Simulation summary

An As_{Sn} center in Si₃Ge₂Sn [I4̄m2, No. 119] (11.1% As) was studied in r2SCAN meta-GGA, where its lattice constant a equals 4.011 Å, its unit cell dimension c equals 17.13 Å, its mean dopant–neighbour distance over the 4 closest atoms equals 2.514 Å and its ΔV/V (per-atom volumes) equals -0.642 %.

La₂Pt₃GaSi₄ [C222, No. 21] was studied in WC, where its N(E) within ~0.4 eV of E_F equals 0.335 states/eV per atom.

Within r2SCAN meta-GGA, the (010) surface of Mn2TiSe4 [Cm] (5.2 Å film) is found to have a largest local magnetic moment (spin contribution) of 4.357 μB.

HfScNi₂Al₁₀ [I4/mmm, No. 139] was studied in HSE06 hybrid DFT, where its N(E) within ~0.4 eV of E_F equals 0.261 states/eV per atom.

A neutral V_{Zn} center (site 3 of 3) in Mg₂Zn₅O₇ [Imm2, No. 44] (28-atom cell) was studied in MS-PBEl, where its cell spin magnetic moment equals 2 μB and its largest local magnetic moment (spin contribution) equals 0.342 μB.

A sheet of InGa3TeSe3 [Cm] (1 layer) was studied in r2SCAN+D3(BJ), where its conduction-band effective mass equals 0.17 m0.

Sn substituting for P in BaSiP2O8 [C2/m] (1 in 8) was studied in HSE06 hybrid DFT, where its calculated width of the largest electronic gap close to E_F equals 3.991 eV, its calculated HOMO-LUMO energy gap ΔE_HL equals 1.778 eV, its cell spin magnetic moment equals 1 μB and its largest local magnetic moment (spin contribution) equals 0.713 μB.

Within vdW-DF-C09, the (10-10) surface of Nb2PdAl3 [P63/mmc] (4.5 Å film) is found to have a vacuum work function of 3.91 eV.

Within GGA-PBEsol, Co₅Si [P4/mmm, No. 123] is found to have a lattice constant a of 2.568 Å, a unit cell dimension c of 9.462 Å, a density of 8.591 g/cc, an average nearest-neighbor distance ⟨d_NN⟩ of 2.373 Å and a minimum interatomic distance of 2.313 Å.

A Si_{N} center (6-fold site) in wurtsalt ZnZrN₂ [P3m1, No. 156] (1 in 18) was studied in GW (G₀W₀@HSE06) (remark: doubtful), where its calculated width of the largest electronic gap close to E_F equals 1.042 eV.

Pt₆Ni₅Zn [Immm, No. 71] was studied in r2SCAN meta-GGA, where its N(E) within ~0.4 eV of E_F equals 0.900 states/eV per atom, its spin polarization near E_F equals -57.96 % and its largest local magnetic moment (spin contribution) equals 1.056 μB.

the (100) MoPt₃ surface [I4/mmm, No. 139] (5.8 Å film) was studied in HSE06 hybrid DFT (remark: doubtful), where its vacuum work function equals 5.14 eV.

Within GGA-PBEsol, B substituting for S (site 2 of 3) in V5S8 [C2/m] (1 in 16) (remark: doubtful: the moment doesn't fit the electron count, so bands are partly filled on this k-mesh) is found to have a N(E) within ~0.4 eV of E_F of 0.645 states/eV per atom, a spin polarization near E_F of 17.40 %, a cell spin magnetic moment of 1.984 μB and a largest local magnetic moment (spin contribution) of 1.354 μB.

When YSeF (Pnma) is measured, the volume is 21.28 Å³/atom (diffraction). Within r2SCAN+SOC, yttrium selenide fluoride [P6₃/mmc, No. 194] is found to have an average volume per atom of 18.3 Å³/atom.

TiSn4S5Se5 [Cm] was studied in r2SCAN+D3(BJ), where its average layer-to-layer distance equals 6.074 Å.

A nanosheet of 1T-vanadium dibromide (4 layers) was studied in LDA (VWN) (remark: not the ground state), where its total magnetic moment per atom equals 1.00 Bohr magnetons per atom.

The (100) surface of SrPdAl3 [I4mm] (13.0 Å film) was studied in optB88-vdW (remark: doubtful: it includes the strain energy of another functional's geometry), where its surface energy equals 1.10 J/m².

A neutral V_{Nb} center (site 2 of 5) in TiNb₁₂Al₃ [Pmmm, No. 47] (32-atom cell, from the pure elements) was studied in r2SCAN+D3(BJ), where its E_f equals 2.51 eV.

Within r2SCAN meta-GGA, an Al_{Zn} center (site 1 of 3) in Ca₂PdZn₄Si₃ [P4̄m2, No. 115] (1 in 12) is found to have a N(E) within ~0.4 eV of E_F of 0.280 states/eV per atom.

Within GGA-PBEsol, an Ag_{Si} center in stannite Cu₂HgSiTe₄ [I4̄2m, No. 121] (1 in 5) is found to have a calculated HOMO-LUMO energy gap ΔE_HL of 0.000 eV.

Within r2SCAN meta-GGA, Cu₁₂GaGe₃ [Fmm2, No. 42] is found to have a density of 8.843 g/cc, an average nearest-neighbor distance ⟨d_NN⟩ of 2.565 Å, a lattice constant a of 8.359 Å, a unit-cell edge length b of 10.45 Å, a unit cell dimension c of 9.027 Å and an average distance d_avg from Ge to the 12 nearest atoms of 2.595 Å.

SrCaSCl₂ [P2/m, No. 10] was studied in PET-OMat-S+D3(BJ) (machine-learned potential), where its average volume per atom equals 27.2 Å³/atom.

A neutral V_{Mn} center in MnCrAlO₄ spinel [Imma, No. 74] (28-atom cell) was studied in r2SCAN meta-GGA (remark: doubtful: the moment doesn't fit the electron count, so bands are partly filled on this k-mesh), where its cell spin magnetic moment equals 4.218 μB and its largest local magnetic moment (spin contribution) equals 4.138 μB.

A neutral V_{Ag} center in AgCuIn₂Bi₂ [F222, No. 22] (36-atom cell) was studied in r2SCAN+rVV10, where its N(E) within ~0.4 eV of E_F equals 0.386 states/eV per atom.